Simulation summary

alpha-GeTe (space group R3m, rhombohedral), (11-20)-oriented surface, 12.7 Å thick layer / HSE06@PBE / calculated E_gap: 1.11 eV; vs expt.: bulk GeTe (distorted rock salt, R3m): band gap 0.6 eV
HfSiO4 (space group F-43m, cubic), (110)-oriented surface, 5.9 Å thick layer / HSE06 hybrid DFT / calculated E_gap: 6.13 eV; vs expt.: bulk HfSiO4 (amorphous): band gap 6.0 eV